Calculated properties

We ran r2SCAN on Ru3Os6Ga3Al3GeSi8 [P-1, #2] and found that its ρ is 9.86 g/cc and its cohesive energy E_c is 5.82 eV per atom. We ran r2SCAN+rVV10 on CsErO2 [Pbca, #61] and found that its ρ is 6.18 g/cc and its energy relative to competing phases is 91 meV per atom. When zirconium germanate [I41/amd, #141] is calculated with HSE06, the volume is 11.7 A^3/atom. In experiments on ZrGeO4 (I41/a), the volume is 10.41 Å³/atom (diffraction). We ran r2SCAN, from the optical spectrum on tantalum triselenide [P21/m, #11] and found that its conduction-electron plasma energy is 1.86 eV. When Fe2CoBe [F-43m, #216] is calculated with r2SCAN, the formation energy per atom is -0.03 eV per atom. We ran r2SCAN on Cs2CrTe2 [Ibam, #72] (remark: the magnetic order is undecided) and found that its net magnetization is 0.80 μB per atom. We ran r2SCAN on the (221) facet of L12 ScIn3 and found that its surface energy γ is 0.76 J/m^2. When ZnO3H4 [P31c] is calculated with a learned potential, harmonic, on a structure that the potential relaxed and DFT didn't, the frequency of the softest zone-centre optic mode with a machine-learning interatomic potential (negative when imaginary) is 46 cm^-1, the maximum phonon frequency at Γ from a machine-learned interatomic potential (no NAC) is 3685 cm^-1, the phonon ω_min over cell-doubling q (ML potential, < 0 if imaginary) is 30 cm^-1, the maximum phonon frequency (machine-learning potential) is 3688 cm^-1, the ⟨ω_ph⟩ (ML potential) is 1040 cm^-1 and the upper edge divided by lower edge of the lowest-frequency gap in the phonon spectrum computed with a machine-learning force field (1 without a gap) is 1.09. When osmium dioxide [P42/mnm, #136] is calculated with r2SCAN, the volume is 10.6 A^3/atom. In experiments on OsO2 (P42/mnm), the volume is 10.75 Å³/atom (diffraction). When MgBeTi2V2O8 [P21] is calculated with r2SCAN+U with independent particles and r2SCAN+U's gap, where absorption reaches 1 per μm, the optical absorption edge taken at α = 1 μm⁻¹ is 0.68 eV. We ran r2SCAN on the (001) facet of Ca5Zr2Sb4 [P-4m2, #115] and found that its surface energy γ is 0.50 J/m^2. We ran r2SCAN on Sr2HgSn [Fm-3m, #225] and found that its energy relative to competing phases is -38 meV per atom.